Calculated properties

* Cu2ZnGeS2Te2 (space group C2): DFT-PBEsol volume 22.0 Å³ per atom
* Nb2GaC MAX phase (space group P63/mmc), +0.5% uniaxial strain along [0001]: r2SCAN+SOC volume 14.5 Å³ per atom
* MoPt2 (space group Immm), -1% biaxial strain in the (010) plane: MS-PBEl volume 14.7 Å³ per atom; vs experiment: unstrained MoPt2 (Immm): volume = 14.77 Å³/atom (diffraction)
* Mg2C3 (space group C2/m): DFT (LDA) volume 10.7 Å³ per atom